Within PET-OMat-S (machine-learned potential), NbPd2 (Immm) (+1.2% biaxial strain in the (001) plane) is found to have a strain-induced change in total energy of 4.622 meV per atom and an average in-plane normal stress (+ tensile, − compressive) of 3.798 GPa.
orthorhombic Hf2Ir3Ni3 (Pmmm, #47) (biaxially strained by +1.5% in the (010) plane) was studied in r²SCAN, where its longest Ir–neighbour distance in the first coordination sphere equals 2.758 Å and its out-of-plane strain normal to (010) equals -1.430 %.
Within r²SCAN, rhombohedral Cu3AsSe3 (R3c, #161) is found to have a harmonic average of the effective mass of holes over crystal directions of 0.867 m_e.
Within PET-OMat-S (machine-learned potential), tetragonal ZnAs2 (I4122, #98) is found to have an E_form of -0.06 eV per atom. In experiments on ZnAs2 (P21/c), the formation enthalpy is -73.61 kJ/mol (emf of a molten-salt cell).
Within SCAN+rVV10, Ti2Mn2Ir2AlGe (P-4m2) is found to have a calculated electronic band gap of 0.00 eV.
Within PBEsol, CrMnAs2 (Pmn21) (+1% biaxial strain in the (100) plane, other dimensions held) is found to have a total magnetic moment per atom of 0.76 Bohr magnetons per atom.
orthorhombic TaW5Mo (Fmm2, #42) (-4.5% biaxial strain in (001), no Poisson relaxation) was studied in PBEsol, where its average DOS within approximately ±0.2 eV of the Fermi level equals 0.423 states/eV per atom, its strain-induced change in total energy equals 157.9 meV per atom and its average in-plane normal stress (+ tensile, − compressive) equals -39.62 GPa.
orthorhombic LiGaSe2 (Ibam, #72) was studied in rev-vdW-DF2, where its volume equals 22.2 Å³ per atom. Measurements on LiGaSe2 (Pna21) find a volume of 22.98 Å³/atom (diffraction).
tetragonal V5WRu4 (P4/mmm, #123) was studied in PET-OMat-S (machine-learned potential), where its bulk modulus B0 equals 231 GPa.
Within HSE06, rhombohedral Ti2AlC (R3m, #160) (remark: doubtful: it includes the strain energy of another functional's geometry) is found to have an E_form of -0.82 eV per atom.
Ba2LaTaO6 (R-3) was studied in HSE06, where its volume equals 16.1 Å³ per atom.
tetragonal Pb4SbAsBr2 (I-4m2, #119) was studied in PBEsol, where its volume equals 31.2 Å³ per atom.